{"compound": "Y₂NBi", "space_group": "#129", "system": "under biaxial strain of +2% in the (110) plane", "method": "PET-OMAD-S (machine-learned potential)", "remark": "without LO-TO splitting", "highest zone-center phonon [cm⁻¹]": 492}
{"compound": "InSb", "system": "uniaxial [110] strain of +3.6%, laterally clamped", "method": "LDA", "remark": "without LO-TO splitting", "highest zone-center phonon [cm⁻¹]": 172, "measured": "unstrained InSb (zinc blende, F-43m): highest zone-centre phonon = 180 cm⁻¹ (Raman spectroscopy)"}
{"compound": "GaAl3P2Sb2", "space_group": "R3m", "system": "+1.2% shear strain between [11-20] and [1-100]", "method": "PET-MAD-S 1.6 (machine-learned potential)", "remark": "without LO-TO splitting", "highest zone-center phonon [cm⁻¹]": 433}
{"compound": "KPbSeI", "space_group": "#160", "method": "PBEsol", "remark": "without LO-TO splitting", "highest zone-center phonon [cm⁻¹]": 137}
{"compound": "In₂Ga₂PAs₃", "space_group": "#160", "method": "PBEsol", "remark": "without LO-TO splitting", "highest zone-center phonon [cm⁻¹]": 319}
{"compound": "wurtzite BeO", "space_group": "#186", "system": "under biaxial strain of -1% in the (101̄0) plane", "method": "LDA", "remark": "without LO-TO splitting", "highest zone-center phonon [cm⁻¹]": 906, "measured": "unstrained BeO (bromellite, P63mc): highest zone-centre phonon = 1097 cm⁻¹ (Raman)"}
{"compound": "Ba₂ZnTe₂F₂", "space_group": "#115", "method": "PBEsol", "remark": "without LO-TO splitting", "highest zone-center phonon [cm⁻¹]": 255}
{"compound": "Nb₂CrMn", "space_group": "#225", "system": "uniaxial [001] strain of +2%, laterally clamped", "method": "PET-OMat-S (machine-learned potential)", "remark": "without LO-TO splitting", "highest zone-center phonon [cm⁻¹]": 245}
{"compound": "LaCuAs", "space_group": "#194", "system": "using the LaAgAs cell parameters", "method": "HSE06", "remark": "without LO-TO splitting", "highest zone-center phonon [cm⁻¹]": 153}
{"compound": "LiAgAsCl₆", "space_group": "#5", "method": "SevenNet-l3i5 (machine-learned potential)", "remark": "without LO-TO splitting", "highest zone-center phonon [cm⁻¹]": 361}
{"compound": "L12 NbRu₃", "method": "LDA", "remark": "without LO-TO splitting", "highest zone-center phonon [cm⁻¹]": 218}
{"compound": "MgHgS2", "space_group": "P3m1", "system": "+2.25% uniaxial strain along [1-100], other dimensions held", "method": "HSE06", "remark": "without LO-TO splitting", "highest zone-center phonon [cm⁻¹]": 350}
{"compound": "Ba₂BiSb₂", "space_group": "#71", "method": "MACE-MPA-0 (machine-learned potential)", "remark": "without LO-TO splitting", "highest zone-center phonon [cm⁻¹]": 103}
{"compound": "Rb₂AuCuSe₂", "space_group": "#12", "method": "HSE06", "remark": "without LO-TO splitting", "highest zone-center phonon [cm⁻¹]": 304}
{"compound": "Mn2CoGa", "space_group": "F-43m", "method": "HSE06", "remark": "doubtful: the run may have ended in a false, metastable or unconverged electronic or spin state; without LO-TO splitting", "highest zone-center phonon [cm⁻¹]": 243}
{"compound": "NaNiO₂", "space_group": "#14", "system": "+4.5% [100]/[010] shear strain", "method": "r2SCAN", "remark": "without LO-TO splitting", "highest zone-center phonon [cm⁻¹]": 585}
{"compound": "Nb10SnPb", "space_group": "C2/m", "system": "-1.5% uniaxial strain along [100]", "method": "r2SCAN", "remark": "without LO-TO splitting", "highest zone-center phonon [cm⁻¹]": 249}
{"compound": "Ag₂CdGeSe₃Te", "space_group": "#8", "system": "under biaxial strain of +0.8% in the (010) plane", "method": "vdW-DF2", "remark": "without LO-TO splitting", "highest zone-center phonon [cm⁻¹]": 212}
{"compound": "KCu₄S₃", "space_group": "#123", "method": "PBEsol", "remark": "without LO-TO splitting", "highest zone-center phonon [cm⁻¹]": 297}
{"compound": "NbPd", "space_group": "#129", "method": "HSE06", "remark": "without LO-TO splitting", "highest zone-center phonon [cm⁻¹]": 239}
{"compound": "SnSi₃O₈", "space_group": "#47", "method": "PBEsol", "remark": "without LO-TO splitting", "highest zone-center phonon [cm⁻¹]": 938}
{"compound": "TiTa2V3N6", "space_group": "P3m1", "method": "PBEsol", "remark": "without LO-TO splitting", "highest zone-center phonon [cm⁻¹]": 662}
{"compound": "Ga₅As₄Bi", "space_group": "#44", "method": "r2SCAN", "remark": "without LO-TO splitting", "highest zone-center phonon [cm⁻¹]": 261}
{"compound": "NiPtH6", "space_group": "R-3", "method": "PBEsol", "remark": "without LO-TO splitting", "highest zone-center phonon [cm⁻¹]": 1996}